Computed values

Au3 Cs3 I3 K1 Rb2 (space group Cm, monoclinic) by r2SCAN -> ΔH_f -1.06 eV/atom
Al1 Ga3 Rh4 Y2 (space group Amm2, orthorhombic) by r2SCAN -> ΔH_f -0.91 eV/atom
Ga1 Hf3 N2 (space group Immm, orthorhombic) by PBEsol -> ΔH_f -1.10 eV/atom
roquesite (copper indium sulfide) by PBEsol -> ΔH_f -0.51 eV/atom [experiment: formation enthalpy = -222 kJ/mol, or -0.574 eV per atom (give or take 0.034, from 902 to 1,110 K, by Knudsen-cell mass spectrometry)]
Ga1 O3 Y1 (space group R32, rhombohedral) by PBEsol -> ΔH_f -2.65 eV/atom
AuAgIn2 (space group Pm) by PBEsol (remark: doubtful: it relaxed to a cell whose proportions differ from the given one's by over 8%) -> ΔH_f -0.13 eV/atom
Br6 I3 Li2 Na1 (space group C2/m, monoclinic) by PET-OMat-S (machine-learned potential) -> ΔH_f -0.95 eV/atom
Ir1 La1 Ni1 (space group P-6m2, hexagonal) by HSE06 (remark: doubtful: it includes the strain energy of another functional's geometry) -> ΔH_f -0.50 eV/atom